{"formula": "BaSO3", "sg": "P2_1/m", "xc": "DFT-PBE", "calculated band gap [eV]": 4.4}
{"formula": "Mg(HCO2)2", "sg": "I-42d", "xc": "DFT-PBE", "calculated least direct gap [eV]": 5.47}
{"formula": "Ba3Mn2O5", "sg": "C2/m", "xc": "r2SCAN+U", "formation energy [eV per atom]": -2.3}
{"formula": "Al2ZnCo", "sg": "P4/mmm", "xc": "DFT (r2SCAN)", "net magnetic moment [μB per atom]": 0.0}
{"formula": "InKTe2", "sg": "I-42d", "xc": "hybrid DFT (HSE06)", "formation energy [eV per atom]": -0.8}
{"formula": "LaAsTe", "sg": "Pnma", "xc": "r2SCAN+rVV10", "net magnetic moment [μB per atom]": 0.0}
{"formula": "KTi2F7", "sg": "P2/m", "xc": "r2SCAN+U", "calculated band gap [eV]": 1.8}
{"formula": "chalcopyrite AlGaAs2", "sg": "I-42d", "xc": "DFT (r2SCAN)", "volume [Å³ per atom]": 23}
{"formula": "inverse trirutile Mn2TeO6", "sg": "P4_2/mnm", "observed": "density = 5.72 g/cm³ (trirutile, powder, X-ray density)", "xc": "DFT-PBE", "density [g/cm³]": 5.65, "energy above competing phases [meV/atom]": 84, "cohesive energy [eV/atom]": 4.59}
{"formula": "IrZrB", "sg": "Pnma", "xc": "DFT (r2SCAN)", "volume [Å³ per atom]": 14}
{"formula": "CdTl2Te4", "sg": "I-4", "xc": "hybrid DFT (HSE06)", "calculated least direct gap [eV]": 0.71}
{"formula": "CoHgCsF6", "sg": "I-4m2", "case": "bands: r2scan", "xc": "constrained RPA (on r2SCAN's bands without spin)", "repulsion U in the frontier d bands by constrained RPA [eV]": 4.8, "Hund's coupling J in the frontier d bands by constrained RPA [eV]": 0.44, "ratio U/W of the frontier d bands by constrained RPA": 1.53}
{"formula": "CrAgSe2", "sg": "R3m", "observed": "CrAgSe2 (hexagonal delafossite-type, polar R3m): saturation moment per atom = 0.7 μB (single crystal, in a saturating field, pulsed-field magnetization)", "xc": "DFT (r2SCAN)", "net magnetic moment [μB per atom]": 0.8}
{"formula": "MnSnO4H", "sg": "Cc", "xc": "r2SCAN+rVV10", "volume [Å³ per atom]": 10}
{"formula": "SrRhCu4", "sg": "Cmmm", "xc": "DFT (r2SCAN)", "volume [Å³ per atom]": 16}
{"formula": "LaY2N3", "sg": "I4/mmm", "xc": "DFT (r2SCAN)", "formation energy [eV per atom]": -1.8}
{"formula": "NbHSe2", "sg": "P6_3/mmc", "xc": "DFT-PBE", "formation energy [eV per atom]": -0.8}
{"formula": "PbGeS3", "sg": "P2_1/c", "observed": "density = 5.05 g/cm³ (monoclinic)", "xc": "DFT (r2SCAN)", "density [g/cm³]": 4.80, "energy above competing phases [meV/atom]": -13, "cohesive energy [eV/atom]": 3.66}
{"formula": "CoVAs", "sg": "Pnma", "xc": "DFT-PBE", "net magnetic moment [μB per atom]": 0.0}
{"formula": "AgCsI2", "sg": "I-42d", "xc": "r2SCAN+rVV10", "formation energy [eV per atom]": -1.0}
{"formula": "CuCsF4", "sg": "I4/mcm", "xc": "hybrid DFT (HSE06)", "formation energy [eV per atom]": -2.0}
{"formula": "RhNi4Zr", "sg": "F-43m", "xc": "DFT-PBEsol", "volume [Å³ per atom]": 12}
{"formula": "CuLi5O3", "sg": "P2/m", "xc": "r2SCANh", "calculated band gap [eV]": 2.9}
{"formula": "Pb6BaNa", "sg": "P4/mmm", "xc": "r2SCAN+rVV10", "net magnetic moment [μB per atom]": 0.0}
{"formula": "In4NaBr5", "sg": "Cmcm", "xc": "r2SCAN+rVV10", "volume [Å³ per atom]": 32}
{"formula": "KB6", "sg": "Pm-3m", "xc": "DFT-PBE", "net magnetic moment [μB per atom]": 0.0}
{"formula": "LiGeCl3", "sg": "P6_3", "xc": "rev-vdW-DF2", "net magnetic moment [μB per atom]": 0.0}
{"formula": "AgCsBr2", "sg": "P4/nmm", "xc": "hybrid DFT (HSE06)", "calculated band gap [eV]": 3.1}
{"formula": "CrLiO2", "sg": "P6_3mc", "xc": "r2SCAN+U", "formation energy [eV per atom]": -2.4}
{"formula": "monoclinic GeAs", "sg": "C2/m", "case": "gap: HSE06, wavelength: 589, thickness: 500", "xc": "r2SCAN with independent particles and HSE06's gap, where absorption reaches 1 per μm", "photon energy at which absorption reaches 1 per μm [eV]": 0.98}
{"formula": "BaHoFe4O7", "sg": "C2", "xc": "r2SCAN+U", "remark": "4f moments left out", "net magnetic moment [μB per atom]": 0.0}
{"formula": "Hf3TeSe2S3", "sg": "Cmc21", "xc": "hybrid DFT (HSE06)", "calculated band gap [eV]": 1.4}